DFT results

- RuCuAl [Fmmm]: r2SCAN+rVV10 V/N 13.2 Å³ per atom
- LaYH4 [P4/mmm], 1 + 1 superlattice: r2SCAN V/N 13.4 Å³ per atom
- Sr4Zr3PbO12 [Im-3m]: MACE-MPA-0 (machine-learned potential) V/N 15.0 Å³ per atom
- InN [F-43m], +1.2% biaxial strain in the (001) plane: PBEsol V/N 15.6 Å³ per atom; vs measured: unstrained InN (P63mc): volume = 15.39 Å³/atom (diffraction)